DFT (PBEsol) predicts that Ir2CoPt in P4mm (spins up-down-up-down) (remark: doubtful) has an energy referenced to the solution from a parallel initial spin alignment of 117.9 meV per Co atom.
hybrid DFT (HSE06) gives tetragonal AgInS2 (biaxially strained by +2.25% in the (001) plane, cell otherwise fixed) a calculated band gap of 1.51 eV. In the lab, unstrained AgInS2 (chalcopyrite, I-42d) shows a band gap of 1.9 eV.
DFT (r2SCAN) predicts that Cl6 Ga1 Ru1 in R-3 ((0001) plane strained biaxially by +3%) has a calculated band gap of 0.32 eV.
DFT (PBEsol) predicts that ZrPtSn2S8 in C2/m has a calculated band gap of 0.61 eV.
DFT (PBEsol) gives ordered Ni3Sn0.25Si0.75 in P4/mmm a lowest zone-center optical phonon frequency (negative if imaginary) of 84.58 cm⁻¹.
r²SCAN+SOC predicts that Ag1 Mg1 Te4 Zn2 in Ama2 (in the MgAgZn2Se4 lattice) has a density of states within about 0.4 eV of the Fermi energy of 0.267 states/eV per atom.
PET-OMat-S (machine-learned potential) gives NiAs-type CoAs an average volume per atom of 13.9 Å³ per atom. Experiment gives CoAs (Cmcm) a volume of 13.43 Å³/atom (diffraction).
DFT (PBEsol) predicts that scheelite-type YVO4 in I41/a ((100) plane strained biaxially by +1.2%) has a m_h* (harmonic average over directions) of 2.063 m_0, an energy difference ΔE with respect to the unstrained lattice of 1.993 meV per atom and a mean in-plane stress (negative in compression) of 2.481 GPa.
BEEF-vdW gives Ir1 Mn2 in C2/m a density of states within about 0.2 eV of the Fermi energy of 1.030 states/eV per atom.
hybrid DFT (HSE06) predicts that Pu3Sn in P4mm has a density of states within about 0.4 eV of the Fermi energy of 0.705 states/eV per atom and a largest local magnetic moment (spin contribution) of 5.211 μ_B.
DFT (r2SCAN) predicts that Bi1 Fe1 O6 Sr1 Zr1 in R3 (remark: not the ground state) has a formation energy per atom of -2.49 eV atom⁻¹.
mBEEF predicts that In4Ga2Te3Se3 in P3m1 (-2.4% biaxial strain in the (0001) plane) has a calculated band gap of 1.03 eV.
DFT (PBEsol) gives Ge7 Si5 in Pm an average volume per atom of 21.5 Å³ per atom.
DFT (PBEsol) gives Cd4 S5 Sn1 in R-3m a density of states within about 0.2 eV of the Fermi energy of 0.102 states/eV per atom.
DFT (PBEsol) predicts that Ge3 Hf2 Nb2 in R-3m has a formation energy per atom of -0.35 eV atom⁻¹.
DFT (PBEsol) predicts that Hf1 Mo5 in Cmmm has an average volume per atom of 16.0 Å³ per atom.